Computed values

Compound; Symmetry; System; Theory; Remark; Volume per atom [Å³/atom]; measured
rhombohedral Al3NO3; R-3m; -; PBEsol; -; 9.1; -
CaIn2SnO6; R3; at 12 GPa; PBEsol; -; 12.1; -
cubic Rb2PbZnF6; Fm-3m; at a pressure of 5 GPa; PBEsol; -; 16.2; -
rhombohedral Ba3Se; R-3m; -; PBEsol; -; 49.9; -
cubic Ca2AuSb; Fm-3m; -; PBEsol; -; 25.2; -
trigonal TeP2O6F2; P-3; biaxially strained by -0.5% in the (0001) plane; r2SCAN+D3(BJ); -; 14.1; -
orthorhombic MgCdZn2Se4; Amm2; -; r2SCAN+D3(BJ); -; 24.7; -
orthorhombic ZnPt2In; Pmm2; biaxially strained by +0.5% in the (010) plane; rMS-RPBEl; -; 16.1; -
Ba2AgAuP2; P-6m2; -; PBEsol; -; 24.9; -
tetragonal RhNi4Al5; P4/mmm; -; LAK; -; 12.4; -
orthorhombic perovskite YGaO3; -; -; r²SCAN; -; 11.0; -
Sb2O5; C2/c; -; r2SCAN0; -; 11.2; volume 11.37 Å³/atom (diffraction)
orthorhombic Hf2TaNbC4; Cmmm; -; PBEsol; -; 11.5; -
monoclinic Hg2Te2SeS3; Cm; -; r2SCAN+D3(BJ); -; 25.5; -
MgZr2Zn; P4/mmm; -; SG4; -; 19.4; -
tetragonal CoCu2In; P4/mmm; -; SCAN; doubtful: the run may have ended in a false, metastable or unconverged electronic or spin state; 13.1; -
Sc2AlN3; Immm; at 5 GPa; PET-OMat-S (machine-learned potential); -; 10.4; -
CdLaSn; P63/mmc; -; SevenNet-0 (machine-learned potential); -; 28.9; -
tetragonal HfMnAu4; P4/mmm; at a pressure of 8 GPa; r²SCAN; -; 16.9; -
tetragonal Ir2AgAuSn8; I4/mmm; -; HISS; -; 22.8; -
orthorhombic TaMoN2; Pmm2; -; r2SCAN+SOC; -; 10.4; -
monoclinic Tl2LiAgThO4; Cm; -; r²SCAN; -; 19.5; -
orthorhombic CoCd3O4; Pmmm; -; PBEsol; -; 12.0; -
tetragonal Pd5InSe; P4/mmm; -; PBEsol; -; 16.1; -
Ba2CuO2F; R-3m; -; LDA+U; -; 20.3; -
KNa4CuO2Se; P4/mmm; -1.5% uniaxial strain along [001]; MACE-MPA-0+D3(BJ) (machine-learned potential); -; 20.5; -
δ-HfN; -; biaxially strained by +1% in the (111) plane; HSE06; -; 11.7; unstrained HfN (Fm-3m): volume 11.53 Å³/atom (diffraction)
tetragonal V2In; I4/mmm; -; HSEsol; -; 15.3; -
tetragonal KLi2PS4; I-42m; -; PBEsol; -; 20.8; -
trigonal NbWSe3Te; P3m1; -; rVV10; -; 23.4; -
cubic Nb6InSn; Pm-3; [001] axis strained uniaxially by +1%; PET-MAD-S 1.6 (machine-learned potential); -; 18.9; -
tetragonal AuCoP; P4/nmm; -; r²SCAN; -; 14.0; -